formula, space group, case, functional, remark, result, measured
AuPd9Sn2, P4/mmm, -, HISS, -, cell volume per atom 16 Å3/atom, -
Sb2AgTe4, P3m1, -, r2SCAN+rVV10, -, cell volume per atom 32 Å3/atom, -
SrCl2 (strontium dichloride), P63/mmc, -, HSE06, -, formation energy from the elements -2.5 eV atom⁻¹, "SrCl2 (cubic, Fm-3m): formation enthalpy = -828.9 kJ/mol (298 K)"
B2Ba2MnO6, C2/m, ferromagnetic (010) planes stacked antiferromagnetically, vdW-DF-cx, doubtful: it includes the strain energy of another functional's geometry, E − EFM (FM-initialized reference) -12.96 meV per Mn atom, -
GaInO3, P2/m, -, GAM, -, cell volume per atom 19 Å3/atom, GaInO3 (P63/mmc): volume = 11.42 Å³/atom (diffraction)
C2I4O2Pt2, C2/c, "+1.6% equibiaxial strain in (010), other strain components zero", r2SCAN+D3(BJ), doubtful, hole effective mass (harmonic mean over directions) 1.953 m_e, -
fcc metallic rhodium, -, "ε_[111] = +2.4%, uniaxial", r²SCAN, -, electronic DOS in a window of about ±0.2 eV centered on the Fermi energy 1.306 states/eV per atom; Fermi-surface average of vF 6.094 10⁵ m/s; elastic strain energy 11.79 meV atom⁻¹; tension-positive uniaxial stress 10.97 GPa, -
Al2B2InP5, C2221, -, SevenNet-0 (machine-learned potential), -, formation energy from the elements -0.2 eV atom⁻¹, -